Crystal  Symmetry  System  experiment  Functional  Remark  Result
orthorhombic Cl1 F1 O1 Ru1  #44  -  -  r²SCAN+rVV10 shifted to the HSE06 gap  -  RI at 589 nm 4.59; double refraction for 589 nm light 7.220
tetragonal Au2 Sr5 Zn1  #140  -  -  r2SCAN  -  EFG asymmetry parameter η at the Zn site 0.00
tetragonal Al2 Ir2 Mg1  #127  Ir-193 Mossbauer data  -  r2SCAN  -  Mössbauer quadrupole splitting of iridium -4.17 mm/s; EFG V_zz (Ir) -25.5 ×10²¹ V/m²; EFG asymmetry parameter η at the Ir site 0.62
hexagonal Ba1 Sn1 Zn1  #194  p-type transport  -  r²SCAN + SOC  The undoped crystal's own electrons and holes change the coefficient by 10 μV/K or more up to 10²⁰ per cm³ at 300 K, up to 10²⁰ at 600 K and up to 10²¹ at 900 K, and the second set's often at heavier doping and lower temperature too. Those values, of which some even have their sign reversed, hang on the overlap, and on giving electrons and holes the same relaxation time. r2SCAN can close a real gap  Seebeck coefficient at 300 K and a carrier concentration of 1e+18 cm⁻³ -6 uV/K; Seebeck coefficient at 300 K and a carrier concentration of 1e+20 cm⁻³ -4 uV/K
tetragonal Cr1 Ga1 V2  #123  -  -  r²SCAN + SOC  -  MAE density -0.41 MJ/m³; anisotropy energy E_ani -0.046 meV per magnetic atom
tetragonal Al1 Os3 Si2  #123  -  -  r2SCAN  -  EFG V_zz (Si) -0.20 ×10²¹ V/m²
monoclinic Ba4 Ge1 O1  #15  -  -  r2SCAN  -  theoretical band gap E_g 0.0 eV
triclinic Ag1 O7 S2  #2  T = 300 K  -  r2SCAN  -  intragranular κ_lat along the a axis (grain size 100 nm) 1.2 W/(m·K); κ_L ∥ b (within one 100 nm grain) 1.3 W/(m·K); lattice contribution to the thermal conductivity along c within one grain of size 100 nm 1.3 W/(m·K)
rock salt LaSb  -  -  volume = 34.17 Å³/atom (diffraction)  revTPSS  -  cell volume per atom 34 Å^3/atom
B2CS  I-42d  interstitial B  -  r²SCAN with HSE06 band edges  further charges may be stable  unpaired electron count at charge +1 0.00; unpaired electron count at charge 0 1
monoclinic Bi1 Ca2 Ir1 O6  #14  Ir-193 Mossbauer data  -  r2SCAN  -  Mössbauer quadrupole splitting of iridium 2.80 mm/s; EFG V_zz (Ir) 15.7 ×10²¹ V/m²; EFG asymmetry parameter η at the Ir site 1
triclinic Br6 Cr1 In2 Sn1  #2  -  -  r²SCAN+U+rVV10  -  electron DOS effective mass 1.9 m_0; effective density of states in the conduction band at 300 K 6.4e+19 cm⁻³; energy of the next same-spin conduction band above the lowest conduction band 0.25 eV; spin splitting between the conduction band edges 1.00 eV; hole effective mass 5.9 m_0; hole density-of-states effective mass 4.2 m_0
Sr2Ni2Ge  R-3m  -  -  r²SCAN+rVV10  -  D(E_F) 0.60 per eV per atom
monoclinic N2 S1 Y4  #12  -  -  r2SCAN  -  E above hull 117 meV/atom; atomisation energy per atom 5.80 eV atom⁻¹; D(E_F) 0.40 per eV per atom; bare Sommerfeld coefficient 6.58 mJ/(mol K²); ρ_calc 5.07 g/cc
Dy3AlC  Pm-3m  holes  -  HSE06  -  peak relaxation-time-normalized power factor at 300 K 6.1 ×10¹⁰ W/(m K² s); peak relaxation-time-normalized power factor at 600 K 21 ×10¹⁰ W/(m K² s); peak relaxation-time-normalized power factor at 900 K 30 ×10¹⁰ W/(m K² s)
Bi4Te3S3  R3m  -  -  r²SCAN + SOC  The undoped crystal's own electrons and holes change the coefficient by 10 μV/K or more up to 10¹⁹ per cm³ at 300 K, up to 10²⁰ at 600 K and up to 10²⁰ at 900 K, and the second set's often at heavier doping and lower temperature too. Those values, of which some even have their sign reversed, hang on the gap, and on giving electrons and holes the same relaxation time. r2SCAN usually makes a gap too narrow. HSE06 gives these bands a gap of 0.03 eV  intrinsic S at 600 K 10 uV/K; intrinsic S at 900 K -5 uV/K